{"formula": "MgCd2Te3", "sg": "Cm", "xc": "PBE+D3(BJ)", "calculated electronic band gap [eV]": 1.06}
{"formula": "SiGe", "sg": "C2/c", "xc": "HSE06@PBE", "calculated electronic band gap [eV]": 1.05, "measured": "Si0.5Ge0.5 (alloy, amorphous): optical gap = 1.45 eV (film, hydrogenated a-Si,Ge:H, about 50 at.% Ge, glow discharge, Tauc plot)"}
{"formula": "hexagonal BiNa3", "sg": "P63/mmc, No. 194", "case": "(0001) surface, 8.4 Å film", "xc": "hybrid DFT (HSE06)", "calculated electronic band gap [eV]": 0.00, "measured": "BiNa3 (bilayer (two triple layers), (001) oriented, P63/mmc): band gap = 0.41 eV (few layers, film, 2 layers, 5 K, scanning tunnelling spectroscopy)"}
{"formula": "monoclinic In6Se3Te2S", "sg": "Cm, No. 8", "case": "sheet, 1 layer", "xc": "PBE+D3(BJ)", "calculated electronic band gap [eV]": 1.59}
{"formula": "rock-salt SrS", "sg": "Fm-3m", "xc": "DFT (LDA)", "calculated electronic band gap [eV]": 2.12, "measured": "band gap = 4.1 eV"}
{"formula": "tetragonal AuCoMn2", "sg": "P4/mmm, No. 123", "case": "(110) surface, 8.4 Å film", "xc": "DFT-PBEsol", "remark": "not the ground state", "calculated electronic band gap [eV]": 0.00}
{"formula": "orthorhombic MnNa2Cl4", "sg": "Pbam, No. 55", "xc": "revPBE", "calculated electronic band gap [eV]": 2.34}
{"formula": "tetragonal SrCaO4", "sg": "I422, No. 97", "case": "(100) surface, 12.1 Å film", "xc": "PBE0@PBE", "calculated electronic band gap [eV]": 4.74}